Simulation summary

[r2SCAN+U] DyVO3 [Pnma]: Dy RMS displacement per axis at 298 K = 0.064 Å, V RMS displacement per axis at 298 K = 0.056 Å, O RMS displacement per axis at 298 K = 0.072 Å
[r2SCAN+rVV10] Hg2SnSiAs4 [I-4, #82]: ⟨ωph⟩ = 158 cm-1, θD (from mean phonon frequency) = 303 K, max. phononic bandgap width = 120 cm-1, energy of zero-point lattice vibrations = 29.4 meV per atom, gravimetric heat capacity at constant volume (298 K) = 0.220 J g⁻¹ K⁻¹
[r2SCAN meta-GGA] Ge2ON2 [Imm2, #44]: maximum thickness-shear electromechanical coupling coefficient k² = 5.2 %, maximum effective transverse piezoelectric coefficient e31,f = 0.38 C m⁻², highest figure of merit for piezoelectric energy harvesting = 2.4 GPa
[r2SCAN meta-GGA] Heusler Ni2NbGa [Fm-3m]: upper limit of the phonon spectrum = 241 cm-1, ⟨ωph⟩ = 149 cm-1, θD (from mean phonon frequency) = 286 K, max. phononic bandgap width = 0 cm-1, energy of zero-point lattice vibrations = 27.7 meV per atom, gravimetric heat capacity at constant volume (298 K) = 0.339 J g⁻¹ K⁻¹ [observed: Debye temperature 240 K (calorimetric, low-temperature specific heat)]
[HSE06 hybrid DFT] CaZnNiF6 [P42nm]: high-frequency dielectric constant ε∞ = 2.21, refraction index = 1.49, linear birefringence = 0.030, below-gap reflectance = 0.038, electronic polarizability = 7.86 Å³ per formula unit
[r2SCAN meta-GGA] Ba(O2)3 [Pbca] (remark: has imaginary modes): minimum phonon frequency (negative if imaginary) = -27 cm-1
[r2SCAN+rVV10] K5AuO2I2 [Pbam, #55] (remark: without LO-TO splitting): ω_max(Γ) = 557 cm-1
[r2SCAN meta-GGA] Ca6PdO8 [Fm-3m, #225] (remark: without LO-TO splitting): ω_max(Γ) = 497 cm-1
[r2SCAN meta-GGA] Ca2TiO(PO4)2 [Cc]: stiffness matrix element C46 = 7.3 GPa
[r2SCAN meta-GGA] Li8PuO6 [R-3, #148]: Li RMS displacement per axis at 0 K = 0.083 Å, Pu RMS displacement per axis at 0 K = 0.027 Å, O RMS displacement per axis at 0 K = 0.059 Å
[r2SCAN meta-GGA] YSc3S6 [P2_1/m, #11]: r.m.s. amplitude of vibration of sulfur parallel to the a axis at 298 K = 0.084 Å, root-mean-square displacement of sulfur atoms along b at 298 K = 0.082 Å, √⟨u_c²⟩ of S at 298 K = 0.083 Å
[r2SCAN meta-GGA] ZnSnF6 [R-3, #148]: high-frequency dielectric constant ε∞ = 2.25, ε_ion = 3.69, refraction index = 1.50, linear birefringence = 0.012, below-gap reflectance = 0.040, electronic polarizability = 7.48 Å³ per formula unit